NbTi$_3$Si$_2$Ge$_2$ (No. 6) ((001) in-plane biaxial strain of -1.5%) was studied in r²SCAN+D3(BJ), where its density of states at the Fermi level equals 0.558 states/eV per atom. V3Co2NiSi3 (P3m1) was studied in DFT-LDA, where its magnetic moment equals 0.00 μB per atom. BAlAsSb (P3m1) was studied in DFT (PBEsol), where its lowest optical phonon at the zone centre (negative if imaginary) equals 52.59 cm⁻¹. Within PBE+U, Sr$_2$LuNi$_3$O$_8$ (No. 123) is found to have a largest spin moment on one atom of 1.550 μB. Within DFT-LDA, MgC$_6$ (No. 191) (remark: doubtful: it includes the strain energy of another functional's geometry) is found to have a formation energy of 0.32 eV per atom. ordered RuGe$_{0.25}$Si$_{0.75}$ (No. 146) was studied in r2SCAN meta-GGA (remark: doubtful: the gap is so narrow that the bands may be inverted), where its electron effective mass equals 1.18 electron masses. Within DFT (PBE), CdZnGa$_4$O$_8$ (No. 12) is found to have a volume of 11.3 Å³ per atom. Within vdW-DF-C09, Pb2TiSiO6 (P4/mmm) is found to have a volume of 11.3 Å³ per atom. Within r2SCAN meta-GGA, ordered Sn$_{0.5}$Ge$_{0.5}$O$_2$ (No. 13) ((100) in-plane biaxial strain of -1.2%) is found to have an energy relative to the unstrained cell of 3.354 meV/atom and a mean in-plane stress, positive in tension of -4.324 GPa. Within PBE+U, LuEu$_4$Hg$_{24}$ (No. 217) is found to have a magnetic moment of 1.00 μB per atom. Within MACE-MPA-0 (machine-learned potential), Cs2HgS2 (Pbam) (+2.4% biaxial strain in the (010) plane, other dimensions held) is found to have an energy relative to the unstrained cell of 3.749 meV/atom and a mean in-plane stress, positive in tension of 0.603 GPa. Sn2SiGeS8 (Pmmm) was studied in r2SCAN meta-GGA, where its formation energy equals -0.21 eV per atom. Pt$_3$In$_5$Al (No. 156) (-1.5% axial strain along [0001] at fixed cross-section) was studied in DFT (PBEsol), where its mean distance to the nearest neighbour equals 2.678 Å, its shortest distance from Al to its first shell of neighbours equals 2.604 Å and its longest distance from Al to its first shell of neighbours equals 2.683 Å. Experiment gives MgSiAs2 (I-42d) a band gap of 1.83 eV. MgSiAs$_2$ (magnesium silicon arsenide) (No. 33) was studied in AM05, where its computed smallest direct gap equals 1.739 eV. Within PW91, InGa$_3$As$_2$Sb$_2$ (No. 156) ((0001) in-plane biaxial strain of +1.6%) is found to have a volume of 29.1 Å³ per atom. Sr$_2$PdO$_3$ (No. 71) ((001) in-plane biaxial strain of +3.6%) was studied in DFT (PBE) (remark: without LO-TO splitting), where its highest zone-center phonon equals 537 cm⁻¹. Within DFT (PBE), Cd$_3$In$_2$O$_6$ (No. 160) is found to have a formation energy of -1.16 eV per atom. Within SevenNet-0+D3(BJ) (machine-learned potential), BaZr$_2$O$_5$ (No. 12) is found to have a formation energy of -3.31 eV per atom. Cu$_7$Co (No. 47) (using the Fe$_7$Co cell parameters) was studied in DFT (PBE), where its magnetic moment equals 0.17 μB per atom. Within SevenNet-l3i5 (machine-learned potential), GeSi$_2$ (No. 12) is found to have a volume of 21.4 Å³ per atom. tetragonal cesium lead triiodide ((001) in-plane biaxial strain of -1%) was studied in DFT (PBE), where its electron effective mass equals 0.20 electron masses. Within r2SCAN meta-GGA, NaBr (sodium bromide) (No. 221) (using the NaCl cell parameters) is found to have a hole mass (harmonic mean over directions) of 0.783 m_e. AuGaS$_2$ (No. 156) was studied in DFT (PBE), where its density of states within about 0.2 eV of the Fermi level equals 0.158 states/eV per atom and its mean Fermi velocity equals 2.196 10⁵ m/s. Experiment gives CuMnO2 (C2/m) at ambient pressure a volume of 11.38 Å³/atom (diffraction). Within DFT (PBE), CuMnO2 (P4/mmm) (at 6 GPa) is found to have a volume of 9.9 Å³ per atom. Within LDA (VWN), Ag6InSn (P4/mmm) (+2% biaxial strain in the (100) plane) (remark: doubtful) is found to have a density of states within about 0.2 eV of the Fermi level of 0.270 states/eV per atom. Within AM05, In$_4$C$_3$ (No. 166) is found to have a density of states within about 0.2 eV of the Fermi level of 0.049 states/eV per atom. WRuGeSi$_3$ (No. 99) was studied in DFT (PBEsol), where its density equals 8.993 g/cm³, its mean distance to the nearest neighbour equals 2.519 Å, its lattice constant a equals 3.240 Å, its lattice constant c equals 7.773 Å and its mean distance from the Ru site to its 10 nearest neighbours equals 2.591 Å. In the lab, Se (P3221) shows a volume of 26.10 Å³/atom (diffraction). Within DFT-LDA, trigonal selenium (No. 154) is found to have a volume of 23.1 Å³ per atom. Within HSE06@PBE, Ga$_2$AlP$_3$ (No. 44) is found to have a computed smallest direct gap of 2.723 eV. Within DFT-LDA, spinel Mg$_2$VO$_4$ (shear strain of +3.6% between the [001] and [110] directions) is found to have a computed band gap of 0.00 eV. γ-CuBr (F-43m) (+3% biaxial strain in the (001) plane, other dimensions held) was studied in GFN1-xTB (tight binding), where its energy relative to the unstrained cell equals 13.69 meV/atom and its mean in-plane stress, positive in tension equals 2.797 GPa. Within DFT (PBE), ordered Mg$_{0.5}$Cd$_{0.5}$Te (No. 160) is found to have a lattice constant a of 4.635 Å, a lattice constant c of 22.64 Å, a density of 4.635 g/cm³ and a mean distance to the nearest neighbour of 2.827 Å.